First-principles data

- 1T-Se2Ti: r2SCAN+D3(BJ) density of states N(E) averaged over approximately EF ± 0.4 eV 0.301 states/eV per atom
- PbTe2 (001) surface [No. 205], 7.6 Å thick layer: GGA-PBEsol IP 4.36 eV
- MgSc5SnZr [No. 38]: HISS volume per atom 23.5 Å^3/atom
- AgAsO3 (110) surface [No. 12], 8.2 Å thick layer: TASK conduction band minimum below the vacuum level 3.24 eV
- NiIn2 [Fddd], (010) surface, 7.0 Å film: HSE (remark: doubtful: it includes the strain energy of another functional's geometry) surface energy σ 0.83 J m-2
- AlHf3N [No. 63], Ag_Hf (14-fold site), sublattice concentration 1/18: r²SCAN density of states N(E) averaged over approximately EF ± 0.4 eV 0.482 states/eV per atom
- Ni5Pt3Zr [No. 44]: r²SCAN calculated bandgap 0.00 eV
- trirutile MgO6Ta2, Pb_Mg, sublattice concentration 1/4: B3LYP calculated widest band gap in the vicinity of the Fermi level 2.749 eV, calculated E_gap (HOMO-LUMO) 2.749 eV [experiment: MgO6Ta2 (P42/mnm): optical gap 4.28 eV (at an unstated temperature, from the absorption edge in transmission, on a single crystal)]
- orthorhombic perovskite GeO3Zn (100) surface, 5.1 Å thick layer: HSE calculated lowest direct bandgap 3.258 eV
- Br3FeTl (001) surface [No. 62], 15.1 Å thick layer: DFT-LDA net spin moment 0.80 μ_B/atom
- GdTlSe2 [R-3m]: GGA-PBEsol volume per atom 28.3 Å^3/atom
- Ba2BiO6Ta [No. 12], Ge_Ta, sublattice concentration 1/4: PET-OMat-S (machine-learned potential) substitution energy 5.67 eV
- LaSe5Y4 [No. 166], v_Y^{0} (site 1 of 2), 30 atoms/cell: DFT-LDA density of states N(E) averaged over approximately EF ± 0.4 eV 0.431 states/eV per atom
- Cl2H3Rb5 (100) surface [No. 12], 18.7 Å thick layer: HSE slab thickness d between the centres of the outermost atoms 18.31 Å, min. internuclear distance 2.624 Å
- Ba2GaAsP [Pmmn], (100) surface, 8.6 Å film: HSE calculated bandgap 1.52 eV
- La4HfAs5 [I4], (100) surface, 9.4 Å film: SevenNet-l3i5 (machine-learned potential) surface energy σ 0.77 J m-2
- CaIrO3-type GeMgO3, Mn_Mg, sublattice concentration 1/6: HSE (remark: doubtful: it includes the strain energy of another functional's geometry) substitution energy 1.82 eV
- InNScZr2 [No. 123], v_Zr^{0}, 30 atoms/cell: r²SCAN average outward movement of the atoms coordinating the defect site -0.004 Å, maximum host-atom displacement Δr_max 0.163 Å
- CdIrAl2 [Cmcm]: vdW-DF-C09 density of states N(E) averaged over approximately EF ± 0.4 eV 0.335 states/eV per atom
- Cd3HgSeTe3 [No. 156], P_Te (next to 4 Cd), sublattice concentration 1/12: PET-MAD-S 1.6 (machine-learned potential) substitution energy 1.31 eV
- YCoAl5 [P4/mmm]: OFR2 density of states N(E) averaged over approximately EF ± 0.4 eV 0.305 states/eV per atom
- Ge4Ir3La2Rh [No. 115], v_La^{0}, 30 atoms per supercell, pure elements as reference: GGA-PBEsol E_f 4.73 eV
- Sc10Se8SiSn [No. 83]: WC (remark: doubtful: it includes the strain energy of another functional's geometry) mixing energy relative to Sc5SnSe4 and Sc5SiSe4 in the I4/m structure 0.655 meV/atom
- GaNi6Ta [No. 187], v_Ni^{0} (site 1 of 2), 24 atoms/cell: r²SCAN density of states N(E) averaged over approximately EF ± 0.4 eV 0.606 states/eV per atom